At the HSE06 level, Ni2CuZn4 [I4/mmm, #139] shows a calculated band-gap energy of 0.00 eV.
At the HSE12s level, YTiAg4 [Cmmm] (on the lattice of YScAg4) shows a calculated band-gap energy of 0.00 eV.
At the optB88-vdW level, Zr3Cu4Si2 [P-62m, #189] shows a calculated band-gap energy of 0.00 eV.
At the HSE06 level, YScGe2O7 [C2, #5] (-2.4% biaxial strain in the (001) plane, other dimensions held) shows a calculated band-gap energy of 6.23 eV.
At the HSE06 level, ZrAl3-type Pd3In [I4/mmm] (-1% uniaxial strain along [001]) shows a calculated band-gap energy of 0.00 eV.
According to HSE06, VTiWSi6 [P2, #3] has a calculated band-gap energy of 0.00 eV.
According to rVV10, ordered MoS0.25Se1.75 [P3m1, #156] has a calculated band-gap energy of 0.00 eV.
At the HSE06 level, orthorhombic cadmium diphosphide (-2.4% biaxial strain in the (001) plane) shows a calculated band-gap energy of 2.07 eV. When unstrained CdP2 (phase not stated) is measured, the band gap is 2.02 eV.
According to PBEsol, CsRbHgF6 [P3m1, #156] has a calculated band-gap energy of 0.00 eV.
According to HSE06, V6CuNi [Pm-3] has a calculated band-gap energy of 0.00 eV.
At the optB86b-vdW level, ordered In0.5Al0.5N [Pmn2_1, #31] (+0.8% uniaxial strain along [010]) shows a calculated band-gap energy of 1.06 eV. In experiments on In0.5Al0.5N (alloy, wurtzite, P63mc), the optical gap is 2.56 eV (film, sputtered on sapphire, degenerate n-type 10^20-10^21 cm-3, Burstein-Moss shifted).
At the mBJ level, wurtzite-derived Mg2PN3 (+1% biaxial strain in the (100) plane) shows a calculated band-gap energy of 5.17 eV. Experimentally, unstrained Mg2PN3 (Cmc21) has a band gap of 5.0 eV (powder, diffuse reflectance).
According to HSE06, Hg3NI3 [Pm, #6] has a calculated band-gap energy of 0.73 eV.
At the N12-SX level, GaSb [P63mc] (on the lattice of InSb) shows a calculated band-gap energy of 0.00 eV. Measurements on unstrained GaSb (phase not stated) find a band gap of 0.7 eV (single crystal, 298 K, E0 transition, optical measurement).
At the M06-2X level, ScMoN3 [Ama2] shows a calculated band-gap energy of 4.48 eV.
At the MS-PBEl level, Mg2Hg2S3Te [Cmmm, #65] shows a calculated band-gap energy of 0.00 eV.